Computed values

Calculations on ClHOPb (space group P6_3mc) with r2SCAN+rVV10 yield a density of 5.85 g/cm³, an energy above competing phases of 48 meV/atom and a cohesive energy of 3.68 eV/atom. When ClHOPb (phase not stated) is measured, the density is 6.05 g/cm³.
With r2SCAN, we obtain for H2Mn2N (space group C2/m) a volume of 8 Å³/atom.
With r2SCAN, we obtain for CHf2Li2N2 (space group R-3m) a density of 9.14 g/cm³, an energy above competing phases of 21 meV/atom and a cohesive energy of 5.98 eV/atom.
Calculations on the lanthanum arsenide LaAs (space group Cmcm) with PBE yield a net magnetic moment of 0.0 μB/atom.
Calculations on the barium magnesium fluoride BaMgF4 (space group Cmc2_1) with PBE yield a volume of 15 Å³/atom. When it is measured, the volume is 14.47 Å³/atom (150 K, diffraction).
Calculations on the cerium ruthenium silicide CeRu2Si2 (space group I4/mmm) with PBE yield a net magnetic moment of 0.0 μB/atom.
With r2SCAN, we obtain for arsenopyrite-type RuSbTe (space group P2_1/c) (element: Sb) a range of the isomer shifts of ¹²¹Sb's sites of 0.00 mm/s and a quadrupole coupling of ¹²¹Sb of 14.13 mm/s.
With r2SCAN, we obtain for intermetallic LaIr3Be2 (space group P6/mmm) (no spin) a density of 13.49 g/cm³, a cohesive energy of 6.18 eV/atom and a states at Fermi level of 0.491 per eV per atom.
With r2SCAN+U, we obtain for Mn2O6SbV (space group P1) a net magnetic moment of 0.2 μB/atom.
With r2SCAN, we obtain for the zirconium rhenium boride ZrReB (space group Pmma) a net magnetic moment of 0.0 μB/atom.
With r2SCAN, we obtain for the cadmium aluminum selenide CdAl2Se4 (space group R-3m) a density of 4.48 g/cm³, an energy above competing phases of 94 meV/atom and a cohesive energy of 3.51 eV/atom. Experiment gives CdAl2Se4 (defect chalcopyrite, I-4) a density of 4.54 g/cm³.
Calculations on the barium lutetium nickel oxide BaLu2NiO5 (space group Immm) with r2SCAN yield a shear modulus of 80 GPa and a Young's modulus of 206 GPa.